Computed values

[HSE06] KCo(SO4)2 (space group P-1): calculated smallest direct gap = 2.73 eV
[HSE06] Fe3Pu(BO3)4 (space group C2, no. 5): calculated smallest direct gap = 2.23 eV
[HSE06] Li5SiN3 (space group C2/c, no. 15): calculated smallest direct gap = 3.74 eV, bandgap calculated with spin–orbit coupling (SOC) = 3.63 eV
[HSE06] Cd3ZnF8 (space group Pm-3m, no. 221): calculated smallest direct gap = 5.37 eV, bandgap calculated with spin–orbit coupling (SOC) = 5.24 eV
[HSE06] BaPd(SeO3)2 (space group C2/c): calculated smallest direct gap = 3.72 eV, bandgap calculated with spin–orbit coupling (SOC) = 3.40 eV; vs lab value: band gap = 2.15 eV (powder, diffuse reflectance absorption edge)
[HSE06] PrOBr (space group P4/nmm) (remark: 4f levels left out): calculated smallest direct gap = 5.70 eV
[HSE06] RbMg4As2P (space group P4/mmm): calculated smallest direct gap = 1.95 eV, bandgap calculated with spin–orbit coupling (SOC) = 1.82 eV
[HSE06] Tl2VCl3F (space group Immm, no. 71): calculated smallest direct gap = 2.20 eV, bandgap calculated with spin–orbit coupling (SOC) = 1.94 eV